When cubic elemental antimony (Pm-3m) (at 1 gigapascals) is calculated with PBE+D3(BJ), the volume is 28.0 Å³/atom. In the lab, Sb (Pm-3m) at ambient pressure shows a volume of 31.55 Å³/atom (diffraction).
We ran PBE on hexagonal SnSi2 (P6/mmm) and found that its volume is 20.8 Å³/atom.
We ran PBE on cubic ZnIr3N (Pm-3m) and found that its volume is 13.6 Å³/atom.
When wurtzite beryllium monosulfide is calculated with PBEsol, the volume is 14.2 Å³/atom.
We ran PBEsol on orthorhombic Al2ScY3N6 (Pmmm) and found that its volume is 12.2 Å³/atom.
We ran SevenNet-l3i5 (machine-learned potential) on tetragonal SnRuSr2O6 (P4/mmm) and found that its volume is 13.3 Å³/atom.
When monoclinic ordered Sn0.5Si0.5O2 (P2) (at 1.5 gigapascals) is calculated with PBE, the volume is 14.0 Å³/atom.
We ran PBEsol on Al4SbAs3 (P-43m) (+0.75% biaxial strain in the (001) plane) and found that its volume is 24.6 Å³/atom.
When orthorhombic TiK2TeO6 (Amm2) is calculated with r2SCAN, the volume is 12.3 Å³/atom.
When CaZn2PAs (P2/m) is calculated with PBEsol, the volume is 21.2 Å³/atom.
We ran PBE on alpha-quartz silicon(IV) oxide and found that its volume is 13.3 Å³/atom. In the lab, SiO2 (P3121) shows a volume of 12.56 Å³/atom (diffraction).
We ran rev-vdW-DF2 on hexagonal SnMgSSe (P-6m2) (at 6 gigapascals) and found that its volume is 25.8 Å³/atom.
When cubic wolfram (Fm-3m) is calculated with GFN1-xTB (tight binding), the volume is 16.9 Å³/atom. Experiment gives W (Im-3m) a volume of 15.85 Å³/atom (diffraction).
We ran PET-OMat-S (machine-learned potential) on HfZr2SiO8 (I-42m) and found that its volume is 10.9 Å³/atom.
We ran RPBE on fcc platinum and found that its volume is 15.9 Å³/atom. As measured, it has a volume of 15.08 Å³/atom (diffraction).
When HfNiPb (F-43m) is calculated with PBE, the volume is 20.1 Å³/atom.
When tetragonal AlNaTe2 (I4/mcm) is calculated with PET-OMAD-S (machine-learned potential), the volume is 28.0 Å³/atom.
We ran PBEsol on rhombohedral ordered AlP0.875As0.125 (R3) and found that its volume is 18.9 Å³/atom.
When monoclinic Ti2ZrHfSi4 (Pm) (+1.5% axial strain in the [001] direction) is calculated with PBE, the volume is 16.4 Å³/atom.
We ran PET-OMAD-S (machine-learned potential) on tetragonal ordered Sn0.1Si0.4Ge0.5 (I-4m2) and found that its volume is 22.5 Å³/atom.
We ran MACE-MPA-0 (machine-learned potential) on γ-Nb4N3 and found that its volume is 12.1 Å³/atom.
When tetragonal Sr6N2PSb (P4/mmm) is calculated with PBEsol, the volume is 26.2 Å³/atom.
We ran MEAM (force field) on orthorhombic NiCoMn2 (Pmmm) and found that its volume is 11.5 Å³/atom.
We ran PET-OMat-S (machine-learned potential) on orthorhombic AlInOs2Sc4 (Pmmm) and found that its volume is 18.9 Å³/atom.